| Crystal | Space group | System | experimental value | Functional | Remark | Result |
|---|---|---|---|---|---|---|
| CdZn3O4 | Cm, No. 8 | In-for-Zn substitution (In_Zn) (site 5 of 6), 1/12 substitution | CdZn3O4 (alloy, P63mc): band gap = 2.46 eV (film, near-band-edge luminescence) | r2SCAN+rVV10 | - | calculated largest Eg near the Fermi energy 0.567 eV; calculated energy gap between occupied and unoccupied states 0.000 eV |
| cubic perovskite strontium titanate | - | - | band gap = 3.25 eV (cubic perovskite) | PBEsol0 | - | calculated largest Eg near the Fermi energy 3.994 eV; calculated energy gap between occupied and unoccupied states 3.994 eV |
| BiSbAs2O10 | P-1, No. 2 | neutral Sb antisite on the As site (Sb_As), cell size N_atoms = 28 | - | PBE0@PBE | - | calculated largest Eg near the Fermi energy 3.124 eV; calculated energy gap between occupied and unoccupied states 3.124 eV |
| WMoSe4 | P-6m2, No. 187 | neutral vacancy on the Se sublattice (V_Se) (next to 3 W), cell size N_atoms = 24 | Mo0.5W0.5Se2 (monolayer, P63/mmc): optical gap = 1.65 eV (monolayer, 12 K, photoluminescence) | DFT-PBE | - | calculated largest Eg near the Fermi energy 0.569 eV; calculated energy gap between occupied and unoccupied states 0.569 eV |
| willemite-II Si3N4 | I-43d | C substituting for N, 1 in 16 | undoped Si3N4 (amorphous): band gap = 5.0 eV (298 K) | DFT (LDA) | - | calculated largest Eg near the Fermi energy 2.486 eV; calculated energy gap between occupied and unoccupied states 0.539 eV |
| La3AgGeS7 | P63, No. 173 | neutral vacancy on the S sublattice (V_S) (site 3 of 3), cell size N_atoms = 24 | undoped La3AgGeS7 (hexagonal, P63): band gap = 2.5 eV | HSE06@PBE | - | calculated largest Eg near the Fermi energy 2.933 eV; calculated energy gap between occupied and unoccupied states 2.933 eV |
| 2H-chromium diselenide | - | +1% biaxial strain in the (0001) plane | CrSe2 (1H (trigonal prismatic) monolayer, P63/mmc): band gap = 0.75 eV (monolayer, film, nanostructure, scanning tunneling spectroscopy) | DFT-r2SCAN | - | calculated largest Eg near the Fermi energy 0.482 eV; calculated energy gap between occupied and unoccupied states 0.482 eV |
| Ga3AlP2As2 | R3m, No. 160 | neutral As antisite on the P site (As_P) (site 2 of 2), cell size N_atoms = 32 | - | revTPSS | - | calculated largest Eg near the Fermi energy 1.269 eV; calculated energy gap between occupied and unoccupied states 1.269 eV |
| Ag2ClBr | R-3m | Zn substituting for Ag, under -1.5% of biaxial strain in the (0001) plane ({111} on the underlying cubic axes), 12.5% Zn | - | DFT-PBE | - | calculated largest Eg near the Fermi energy 0.205 eV; calculated energy gap between occupied and unoccupied states 0.000 eV |
| MgZn2O3 | P3m1, No. 156 | Ni-for-Zn substitution (Ni_Zn) (site 1 of 2), 25% Ni doping | MgZn2O3 (alloy, P63mc): band gap = 3.99 eV (film, optical transmission) | PBEsol0 | doubtful: the k-mesh, or the interpolation on it, may be too coarse | calculated largest Eg near the Fermi energy 0.246 eV; calculated energy gap between occupied and unoccupied states 0.000 eV; net spin magnetic moment per cell 2.079 Bohr magnetons |
| W3Se5S | - | Sb-for-Se substitution (Sb_Se) (site 2 of 3) in a sheet, 1/20 substitution | - | GFN1-xTB (tight binding) | - | calculated largest Eg near the Fermi energy 1.526 eV; calculated energy gap between occupied and unoccupied states 0.000 eV |
| MgZnIn4O8 | F-43m, No. 216 | - | - | DFT (LDA) | - | calculated largest Eg near the Fermi energy 1.548 eV; calculated energy gap between occupied and unoccupied states 1.548 eV |